| formula | symmetry | system | method | remark | result | expt. |
|---|---|---|---|---|---|---|
| As2OSeS | P1 | - | r²SCAN+D3(BJ) | - | lowest zone-center optical phonon frequency (negative if imaginary) 44.84 cm^-1 | - |
| TlCsBr2 | R-3m | - | r²SCAN+rVV10+SOC | doubtful | hole conductivity effective mass (directional harmonic mean) 1.421 m_e | - |
| Ni2RuTi | P4/mmm | - | MACE-MPA-0 (machine-learned potential) | - | incompressibility 191 GPa | - |
| ZrAs2O6F2 | P-3m1 | - | HSE06+D3 | - | lowest zone-center optical phonon frequency (negative if imaginary) -28.63 cm^-1 | - |
| Ca2CdCuGa6 | C222 | - | PET-MAD-S 1.6 (machine-learned potential) | - | formation energy per atom -0.40 eV per atom | - |
| NbCu2 | I4/mmm | on the lattice of NbPt2 | DFT-HSE06 | without LO-TO splitting | maximum zone-center phonon frequency (no LO-TO splitting) 190 cm^-1 | - |
| Ta2O5 | Cmmm | +3.6% biaxial strain in the (100) plane | SevenNet-0 (machine-learned potential) | - | ΔE vs. the undeformed cell 48.45 meV atom⁻¹; mean in-plane normal stress in the tension-positive convention 14.25 GPa | - |
| LuCaNaH6 | P-6 | -1.5% isotropic strain within the (0001) plane | DFT-PBEsol | - | V/N 10.3 Å^3/atom | - |
| FeTi2B6 | R-3m | - | r²SCAN+SOC | - | calculated E_gap 0.00 eV | - |
| Zn2RhSc3 | P4/mmm | constrained to the Y3RhZn2 lattice | PBEsol+U | - | calculated E_gap 0.00 eV | - |
| Li2ZnScInSe4S | Cm | - | r²SCAN+D3(BJ) | - | relative permittivity ε_r (electronic contribution, averaged over directions) 5.254; static refractive index n(0) averaged over directions 2.292 | - |
| MoW2Ta2 | I4mm | +3% [100] uniaxial strain, lateral dimensions fixed | DFT-PBEsol | - | density of states N(E) averaged over approximately E_F ± 0.2 eV 0.514 states/eV per atom; ΔE vs. the undeformed cell 19.24 meV atom⁻¹; tension-positive uniaxial stress 12.12 GPa | - |
| AgLaTe | P4/nmm | ε_[100] = +1.5%, uniaxial | DFT-HSE06 | without LO-TO splitting | maximum zone-center phonon frequency (no LO-TO splitting) 141 cm^-1 | - |
| GaKO2 | I-42d | - | SevenNet-0 (machine-learned potential) | - | V/N 15.8 Å^3/atom | GaKO2 (Pbca): volume 15.07 Å³/atom (diffraction) |
| PbBr3 | C2/m | - | rev-vdW-DF2 | without LO-TO splitting | maximum zone-center phonon frequency (no LO-TO splitting) 212 cm^-1 | - |
| Al4P2AsSb | R3m | +1.5% biaxial strain in the (0001) plane | r²SCAN50 | - | calculated E_gap 3.10 eV | - |